First-principles data

B2 CsBr, under biaxial strain of -0.8% in the (110) plane | vdW-DF2 | strain-induced change in total energy: 0.511 meV per atom | half-trace of the in-plane stress tensor (compression negative): -0.243 GPa
SnNa₂MgTe₄ (space group I4̄, tetragonal) | DFT (r2SCAN) (remark: doubtful: it relaxed to a cell whose proportions differ from the given one's by over 8%; without LO-TO splitting) | highest phonon wavenumber at q = 0 (without LO–TO splitting): 260 cm^-1
beta-HgS (space group F-43m), -0.75% biaxial strain in the (001) plane | DFT (PBEsol) | calculated E_gap: 0.00 eV [experiment: HgS (F-43m): optical gap 0.54 eV (film, absorption edge from transmission and reflection)]
Sr4Ag3Sn (space group Pmm2), +2% biaxial strain in the (001) plane | DFT (r2SCAN) | calculated E_gap: 0.00 eV
SnHgSTe (space group R3m, rhombohedral) | SevenNet-l3i5 (machine-learned potential) | formation energy per atom: -0.19 eV atom⁻¹
Pd₃Pt₂CoMn₂ (space group Amm2, orthorhombic), pressurized to 20 GPa | MS-B86bl | magnetic moment: 1.33 Bohr magnetons per atom
MoWTa₂Se₈ (space group P6̄m2, hexagonal), uniaxial strain ∥ [112̄0]: -1.6% | HSE06+D3(BJ) | electronic DOS in a window of about ±0.4 eV centered on the Fermi energy: 0.264 states/eV per atom
NiCo5Ge3 (space group P63/mcm), at 2 GPa | DFT (PBEsol) | average volume per atom: 11.1 Å³ per atom